Calculated properties

crystal, space group, expt., theory, remark, E_form [eV per atom]
Pb2SeTe, P3m1, -, PBE+rVV10L, -, -0.31
AlIn4P5, "I-4, tetragonal", -, PBE, -, -0.31
Ca2Mg4PBi3, "Cm, monoclinic", -, LDA, -, -0.68
Ga4C, Pm-3m, -, r²SCAN, -, 0.74
PdNiSi4, R-3m, -, MACE-MPA-0 (machine-learned potential), -, -0.25
Cd5SeTe4, "I4/mmm, tetragonal", -, PBEsol, -, -0.29
LiCl, Pm-3m, "LiCl (Fm-3m): formation enthalpy -405.7 kJ/mol, or -2.102 eV/atom (298 K)", WC, -, -1.62
GeSb2Se4, "I-4m2, tetragonal", -, r²SCAN, -, -0.14
Cs6S2ICl, "P-6m2, hexagonal", -, SevenNet-l3i5 (machine-learned potential), -, -1.19
Mn6Rh7Ga16, Fm-3m, -, PBE, -, -0.28
Au4Pt, "Im-3m, cubic", -, RPBE, -, 0.30
CuPt-ordered Ga2PAs, -, -, r²SCAN, -, -0.48
ScNiAl, Amm2, -, PBE, -, -0.59
PbGe9, "Imm2, orthorhombic", -, SCAN, -, 0.07
RuPtIr2Si4, "Pm, monoclinic", -, PBEsol, -, -0.74
yttrium orthoaluminate (YAlO3), "R32, rhombohedral", "YAlO3 (perovskite, Pnma): formation enthalpy -1813.4 kJ/mol, or -3.7589 eV/atom (298 K)", SCAN, -, -3.48
antimony telluride (Sb2Te3), "Immm, orthorhombic", "Sb2Te3 (rhombohedral, R-3m): formation enthalpy -56.5 kJ/mol (298 K)", SevenNet-l3i5 (machine-learned potential), doubtful: it includes the strain energy of another functional's geometry, 0.00
Pb2SnSeTe2, Cm, -, MACE-MPA-0 (machine-learned potential), -, -0.42
CaF2-type platinum dialuminide, -, formation enthalpy -252 kJ/mol (quoted from the de Boer and Pretorius compilations), TPSS, -, -0.79
TiAl2BaO6, "P4/mmm, tetragonal", -, PBEsol, doubtful: it includes the strain energy of another functional's geometry, -2.60
Dy3Zr7Cr3As3, P-62m, -, PBE, -, -0.28
AlBP2, P3m1, -, WC, -, -0.22
HfZr4NbN6, Cm, -, LAK, doubtful: it includes the strain energy of another functional's geometry, -1.70
Pt3RuGeSi3, "Pm, monoclinic", -, PET-OMat-S (machine-learned potential), -, -0.61
W2F5, "P4/mmm, tetragonal", -, PBE, doubtful: it includes the strain energy of another functional's geometry, -1.31
Zr2CN, "R-3m, rhombohedral", -, WC, doubtful: it includes the strain energy of another functional's geometry, -1.49
MgSn3O4, "P4mm, tetragonal", -, vdW-DF-cx, -, -1.70
Ta2S5, "Pmm2, orthorhombic", -, PBE, -, -0.60
Sn5In2, "C2/m, monoclinic", -, SCAN, doubtful: it includes the strain energy of another functional's geometry, 0.12
ReNbS2Se2, "P3m1, trigonal", -, PBEsol, doubtful: it includes the strain energy of another functional's geometry, -0.65
rock-salt magnesium selenide, "Fm-3m, cubic", "formation enthalpy -272 kJ/mol (NaCl type (B1), 298 K)", WC, -, -1.28
fluorite silica, -, "SiO2 (phase not stated): formation enthalpy -910.7 kJ/mol, or -3.146 eV/atom (298 K)", PBEsol, doubtful: it includes the strain energy of another functional's geometry, -1.73